{"compound": "CaZn₂As₂", "space_group": "P3̄m1, No. 164", "system": "-1% biaxial strain in the (0001) plane", "method": "PBE0", "calculated band gap [eV]": 1.99}
{"compound": "BaMgCu", "space_group": "P6̄m2, No. 187", "method": "HSE06", "calculated band gap [eV]": 0.00}
{"compound": "BiSBr", "space_group": "P21/m", "method": "vdW-DF3-opt1", "calculated band gap [eV]": 1.47, "observed": "BiSBr (Pnma): band gap 1.95 eV (experimental value quoted from Springer Materials)"}
{"compound": "SrSeS", "space_group": "Cmcm, No. 63", "system": "on the lattice of BaSeS", "method": "vdW-DF3-opt1", "calculated band gap [eV]": 0.64}
{"compound": "CsNa2RhCl6", "space_group": "R-3", "system": "at 2 GPa", "method": "MN12-SX", "calculated band gap [eV]": 4.32}
{"compound": "yttrium sesquisulfide", "space_group": "Fddd, No. 70", "method": "PBEsol", "calculated band gap [eV]": 1.60, "observed": "Y2S3 (monoclinic, P21/m): band gap 2.58 eV"}
{"compound": "CdSnS", "space_group": "P2₁/m, No. 11", "method": "PBEsol", "calculated band gap [eV]": 0.00}
{"compound": "Sr₂IrPtGe₆", "space_group": "Amm2, No. 38", "method": "optB88-vdW", "calculated band gap [eV]": 0.00}